rhombohedral NiFe (R-3m) (+1.5% biaxial (0001) strain at constant perpendicular cell length) was studied in EAM (force field), where its total energy per atom referenced to zero strain equals 6.499 meV/atom and its mean biaxial stress (tension positive) equals 6.080 GPa.
Within r²SCAN, Sn3GeSi2N8 (Pm) (at 2 GPa) is found to have an electron band mass of 0.27 mₑ.
An ultrathin sheet of HSnPSe3 was studied in DFT-LDA, where its calculated band gap equals 1.34 eV.
Within GGA-PBEsol, orthorhombic Ni2AgCuPd2 (Amm2) (remark: doubtful) is found to have a net magnetization of 0.26 μB per atom.
Within GGA-PBEsol, MgCrO2 (P4/mmm) (remark: not the ground state) is found to have a volume per atom of 10.0 Å3/atom.
Within GGA-PBE, hexagonal-diamond Ge (P63/mmc) is found to have a volume per atom of 23.9 Å3/atom. When Ge (Fd-3m) is measured, the volume is 22.63 Å³/atom (diffraction).
rhombohedral RbLiTa2O6 (R32) was studied in SevenNet-l3i5 (machine-learned potential), where its lowest Γ-point phonon frequency excluding acoustic modes (imaginary reported as negative) equals -183.6 1/cm.
Within GGA-PBE, delafossite copper indium oxide is found to have a volume per atom of 14.2 Å3/atom. In experiments on it, the volume is 13.60 Å³/atom (diffraction).
tetragonal Sr2RuSnO6 (P4/mbm) was studied in SevenNet-0 (machine-learned potential), where its Γ-point frequency of the computational cell's topmost phonon branch equals 712.5 1/cm and its total energy with respect to the I4/m-ordered phase equals -36.65 meV/atom.
Within rev-vdW-DF2, trigonal PbTiCSn (P3m1) (at 2 GPa) is found to have a N(E) within ~0.4 eV of EF of 0.592 states/eV per atom.
monoclinic ordered Ge0.5Si2.5N4 (Pm) ((001) plane strained biaxially by -3%) was studied in GGA-PBEsol, where its total energy per atom referenced to zero strain equals 28.05 meV/atom and its mean biaxial stress (tension positive) equals -14.16 GPa.
Within optB88-vdW, hcp indium metal (remark: doubtful: the k-mesh, or the interpolation on it, may be too coarse) is found to have a N(E) within ~0.2 eV of EF of 0.470 states/eV per atom and an average electron speed at the Fermi level of 12.55 10⁵ m/s.